Formula & Symmetry & Functional & Bulk modulus B$_{0}$ [GPa] & experimental value \\
\hline
OPb$_{3}$Sn & Pm-3m, cubic & GGA-PBEsol & 62 & - \\
CoNbRhV$_{5}$ & Pmm2, orthorhombic & PET-OMat-S (machine-learned potential) & 203 & - \\
CGe$_{3}$Si$_{3}$Sn & Pmm2, orthorhombic & GGA-PBEsol & 81 & - \\
Zr3ON & R3c & MACE-MPA-0 (machine-learned potential) & 200 & - \\
La$_{4}$Po$_{3}$Te & Pm-3m, cubic & r2SCAN meta-GGA & 53 & - \\
Cd$_{4}$RhY & F-43m, cubic & r2SCAN meta-GGA & 93 & - \\
C$_{2}$Cr$_{4}$GeLa$_{2}$Si$_{3}$ & I4mm, tetragonal & GGA-PBEsol & 160 & - \\
PtS$_{3}$Se$_{3}$Sn$_{2}$ & P3m1, trigonal & BEEF-vdW & 23 & - \\
AgAuPd$_{2}$Pt$_{7}$ & Cm, monoclinic & PET-OMat-S (machine-learned potential) & 199 & - \\
magnesium selenide & I-43m, cubic & PET-MAD-S 1.6 (machine-learned potential) & 35 & MgSe (Fm-3m): bulk modulus 62.8 GPa (powder, energy-dispersive X-ray diffraction under pressure) \\
Ni2In3Sn & Pn-3m & GGA-PBEsol & 95 & - \\
GaTi$_{3}$Zn$_{2}$ & Cmmm, orthorhombic & GGA-PBEsol & 126 & - \\